Calculated properties

[r²SCAN] CdZnSe2 (P3m1): computed electronic band gap = 1.13 eV [expt.: CdZnSe2 (alloy, F-43m): band gap 2.1 eV (experimental value quoted from Adachi's 2009 compilation)]
[LDA] CFTS (Fmm2, orthorhombic), under biaxial strain of +1.5% in the (100) plane: computed electronic band gap = 0.00 eV [expt.: unstrained Cu2FeSnS4 (I-42m): band gap 1.3 eV]